With HSE06+D3(BJ), we obtain for Hf2ZrS5Se [Cm, #8] a volume of 22 Å³ per atom.
With MACE-MPA-0 (machine-learned potential), we obtain for LaSnSbSe6 [P312, #149] a volume of 29 Å³ per atom.
With HSE06, we obtain for Cu3AsTe4 [P-43m, #215] (external pressure of 0.5 GPa) a volume of 26 Å³ per atom.
With PET-MAD-S 1.6+D3(BJ) (machine-learned potential), we obtain for SrMoSe4 [I41/a, #88] a volume of 29 Å³ per atom.
With r2SCAN, we obtain for Al5PAs2Sb2 [Imm2, #44] a volume of 25 Å³ per atom.
Calculations on thortveitite-type yttrium disilicate with optB88-vdW yield a volume of 13 Å³ per atom. When it is measured, the volume is 12.92 Å³/atom (280 K, diffraction).
With r2SCAN, we obtain for YRhC2 [Amm2, #38] a volume of 13 Å³ per atom.
With LDA, we obtain for Ge2NiCl6 [P-3] a volume of 22 Å³ per atom.
With r2SCAN, we obtain for K2CuIrH6 [P-3m1, #164] a volume of 14 Å³ per atom.
With PET-OMat-S (machine-learned potential), we obtain for rhombohedral BaTiO3 [R3m] (+3% biaxial strain in the (10-10) plane) a volume of 14 Å³ per atom. Measurements on unstrained BaTiO3 (R3m) find a volume of 12.85 Å³/atom (diffraction).
Calculations on NiCu3 [Pm-3m, #221] with SCAN+rVV10 yield a volume of 11 Å³ per atom.
With AM05, we obtain for CaTaN2 [R-3m, #166] a volume of 12 Å³ per atom.
Calculations on K2SrSnTe4 [I-42m] with HSE06 yield a volume of 37 Å³ per atom.
Calculations on VCr3Se3S3 [P1, #1] with GAM (remark: not the ground state) yield a volume of 20 Å³ per atom.
With r2SCAN, we obtain for CdHg5S2Se4 [P1, #1] (+0.5% isotropic strain within the (001) plane) a volume of 28 Å³ per atom.
Calculations on CdI2-type vanadium ditelluride with LDA (remark: doubtful) yield a volume of 24 Å³ per atom. As measured, VTe2 (C2/m) has a volume of 24.47 Å³/atom (diffraction).